Benchmark for Gd5Ga3 (P4/ncc)

Volume
- expt.: 26.46 Å³/atom (diffraction)
- calculated, DFT-r2SCAN: 26.4 Å³/atom